{"compound": "EuAuAs", "space_group": "P63/mmc", "method": "r2SCAN meta-GGA", "net magnetization [Bohr magnetons per atom]": 2.3, "measured": "saturation moment per atom 2.4 μB (in a saturating field, in the basal plane, 1.7 K, magnetisation isotherm)"}
{"compound": "triclinic Li2PbPaBr8", "space_group": "P-1", "method": "r2SCAN+rVV10 shifted to the HSE06 gap", "direct absorption edge (α = 1 μm⁻¹) [eV]": 4.39, "calculated excess of the optical onset over the energy gap [eV]": 1.17, "direct absorption edge (α = 10 μm⁻¹) [eV]": 5.86, "α at 589 nm (direct transitions only) [per μm]": 0.00, "photovoltaic efficiency limit of a 0.5 μm film from direct optical transitions [%]": 0.2}
{"compound": "monoclinic Pd8SnTe2", "space_group": "C2/m", "method": "HSE06 hybrid DFT", "calculated energy gap [eV]": 0.0}
{"compound": "orthorhombic CuRuO4", "space_group": "Pnc2", "method": "HSE06 hybrid DFT", "calculated direct gap E_g^dir [eV]": 1.20}
{"compound": "rhombohedral LiAuBr2", "space_group": "R-3m", "method": "r2SCAN+SOC", "spin splitting ΔE_VB [meV]": 0.00, "valence-band spin-splitting constant [eV Å]": 0.00, "spin-orbit-induced spin splitting in the conduction band [meV]": 0.00, "conduction-band spin-splitting coefficient α [eV Å]": 0.00}
{"compound": "tetragonal KNa2BN2", "space_group": "I4/mmm", "method": "r2SCAN meta-GGA", "effective mass of electrons in the (001) plane [m0]": 0.40, "electron effective mass along the c axis [m0]": 0.57}
{"compound": "Sr3AsBrCl2", "space_group": "P4/mmm", "method": "r2SCAN+rVV10", "cell volume per atom [Å^3/atom]": 33}
{"compound": "CsSrInBr6", "space_group": "P312", "method": "r2SCAN+rVV10", "Cs 5p PDOS per atom integrated over occupied states": 6.0, "occupied Cs 5p band center relative to the valence band maximum [eV]": -6.22, "In 5s PDOS per atom integrated over occupied states": 0.9, "occupied In 5s band center relative to the valence band maximum [eV]": -5.13, "In 5p PDOS per atom integrated over occupied states": 1.5, "Br 4p PDOS per atom integrated over occupied states": 5.6}
{"compound": "orthorhombic VMoB2", "space_group": "Amm2", "method": "r2SCAN meta-GGA", "worst-axis ρ_0λ [×10⁻¹⁶ Ω m²]": 11.0}
{"compound": "monoclinic tricopper silicide", "space_group": "C2/m", "method": "r2SCAN meta-GGA", "Cu 3d PDOS per atom integrated over occupied states": 9.7, "occupied Cu 3d band center relative to the Fermi level [eV]": -3.73, "Si 3p PDOS per atom integrated over occupied states": 3.3, "occupied Si 3p band center relative to the Fermi level [eV]": -5.02}
{"compound": "orthorhombic Co2Ni", "space_group": "Immm", "method": "r2SCAN meta-GGA", "ε_2^inter(0.5 eV)": 65, "ε_2^inter(0.75 eV)": 46, "ε_2^inter(1 eV)": 38, "ε_2^inter(1.25 eV)": 30, "ε_2^inter(1.5 eV)": 25, "ε_2^inter(2 eV)": 18}
{"compound": "monoclinic Cs2Rb2Sb2O5", "space_group": "Cm", "method": "r2SCAN+rVV10", "Cs 5p PDOS per atom integrated over occupied states": 5.9, "occupied Cs 5p band center relative to the valence band maximum [eV]": -7.45, "Rb 4p PDOS per atom integrated over occupied states": 6.0, "occupied Rb 4p band center relative to the valence band maximum [eV]": -10.08, "Sb 5s PDOS per atom integrated over occupied states": 1.3, "occupied Sb 5s band center relative to the valence band maximum [eV]": -6.26}
{"compound": "Na2SrCoO4", "space_group": "I-4", "method": "r2SCAN+U", "net magnetization [Bohr magnetons per atom]": 0.0}
{"compound": "rhombohedral K2AgYbCl6", "space_group": "R-3m", "method": "r2SCAN+rVV10", "average QTAIM charge of K [e]": 0.91, "average QTAIM charge of Ag [e]": 0.70, "average QTAIM charge of Yb [e]": 1.98, "average QTAIM charge of Cl [e]": -0.75}
{"compound": "orthorhombic Y6Ru5In", "space_group": "Cmmm", "method": "r2SCAN meta-GGA", "electric field gradient V_zz at In [×10²¹ V/m²]": 1.34, "In quadrupolar asymmetry parameter η_Q": 0.81, "absolute value of eQV_zz/h at the indium nucleus [MHz]": 25.0, "In NQR frequency ν_NQR (highest line) [MHz]": 3.94}
{"compound": "hexagonal Ba2Pt7Al12", "space_group": "P-6", "method": "r2SCAN meta-GGA", "K_0 [GPa]": 115}
{"compound": "orthorhombic Cs2GeTe4", "space_group": "Pnma", "method": "r2SCAN+rVV10 shifted to the HSE06 gap", "calculated excess of the optical onset over the energy gap [eV]": 0.05, "direct absorption edge (α = 10 μm⁻¹) [eV]": 1.61, "α at 589 nm (direct transitions only) [per μm]": 30, "photovoltaic efficiency limit of a 0.5 μm film from direct optical transitions [%]": 29.9}
{"compound": "antiperovskite Ca3SbN", "method": "r2SCAN meta-GGA", "shortest Ca–N bond length [Å]": 2.42, "shortest Ca–Sb bond length [Å]": 3.43}
{"compound": "tetragonal Zr3Al2", "space_group": "P4_2/mnm", "method": "r2SCAN meta-GGA", "mean Bader basin volume V_Bader of Zr [Å3]": 19.1, "mean Bader basin volume V_Bader of Al [Å3]": 22.5}
{"compound": "orthorhombic ordered LaSn0.5Si0.5", "space_group": "Amm2", "method": "r2SCAN meta-GGA", "bulk modulus (K) [GPa]": 60.4}
{"compound": "monoclinic K2IrTe3O12", "space_group": "C2/m", "method": "r2SCAN shifted to the HSE06 gap", "calculated excess of the optical onset over the energy gap [eV]": 0.23, "direct absorption edge (α = 10 μm⁻¹) [eV]": 2.37, "α at 589 nm (direct transitions only) [per μm]": 2.7, "photovoltaic efficiency limit of a 0.5 μm film from direct optical transitions [%]": 21.1}
{"compound": "MoRu3", "space_group": "Imm2", "method": "r2SCAN meta-GGA", "elastic stiffness C11 [GPa]": 526, "elastic stiffness C12 [GPa]": 195, "elastic stiffness C13 [GPa]": 219, "elastic stiffness C22 [GPa]": 608, "elastic stiffness C23 [GPa]": 189, "elastic stiffness C33 [GPa]": 538}
{"compound": "orthorhombic La2Mg3Ag4", "space_group": "Cmce", "method": "r2SCAN meta-GGA", "plasma energy [eV]": 2.71, "root-mean-square Fermi velocity [×10⁵ m/s]": 3.01, "resistivity–mean free path product (ρλ) [×10⁻¹⁶ Ω m²]": 22.2, "min. plasma freq. [eV]": 2.46, "maximum plasma frequency [eV]": 2.89, "ρ_0λ along the best axis [×10⁻¹⁶ Ω m²]": 19.8}
{"compound": "monoclinic PdIn", "space_group": "C2/m", "method": "r2SCAN meta-GGA", "σ_abs/V for a small spherical nanoparticle in water at λ = 400–700 nm [μm²/μm³]": 23, "σ_abs/V for a small spherical nanoparticle in water at λ = 700–1350 nm [μm²/μm³]": 5.0}
{"compound": "monoclinic NaMn(SO4)2", "space_group": "C2/m", "method": "r2SCAN+U", "largest spin magnetic moment in an atom-centered sphere [μ_B]": 3.34}
{"compound": "Cs2Pb2Ti2O7", "space_group": "P-3m1", "method": "r2SCAN meta-GGA", "distance to the convex hull [meV/atom]": 0.0, "cohesive energy (E_coh) [eV/atom]": 5.20, "ρ [g/cm3]": 5.32, "formation energy with SOC [eV/atom]": -2.379}
{"compound": "monoclinic CH6N6O", "space_group": "P2_1/c", "method": "r2SCAN+rVV10", "distance to the convex hull [meV/atom]": 215, "cohesive energy (E_coh) [eV/atom]": 4.00, "ρ [g/cm3]": 1.76}
{"compound": "Ti5WIr4", "space_group": "P4/mmm", "method": "r2SCAN meta-GGA", "Fermi-level DOS including spin-orbit effects [per eV per atom]": 0.85, "cohesive energy per atom with spin-orbit coupling (SOC) [eV/atom]": 6.38}
{"compound": "Ba5Y8Mn4O21", "space_group": "I4/m", "method": "r2SCAN+U", "elastic stiffness C11 [GPa]": 217, "elastic stiffness C12 [GPa]": 74.5, "elastic stiffness C13 [GPa]": 65.6, "elastic stiffness C33 [GPa]": 272, "elastic stiffness C44 [GPa]": 46.9, "elastic stiffness C66 [GPa]": 54.5}
{"compound": "SrPb2CdF8", "space_group": "Pmmm", "method": "r2SCAN meta-GGA", "calculated direct gap E_g^dir [eV]": 4.15, "calculated E_g^SOC [eV]": 3.95}
{"compound": "rhombohedral Mn2GaC", "space_group": "R-3m", "method": "r2SCAN+SOC", "magnetocrystalline anisotropy constant [MJ/m³]": -0.56, "magnetocrystalline anisotropy (MCA) [meV per magnetic atom]": -0.079}
{"compound": "monoclinic C18H6S3", "space_group": "P2_1", "method": "HSE06 hybrid DFT", "calculated energy gap [eV]": 3.2}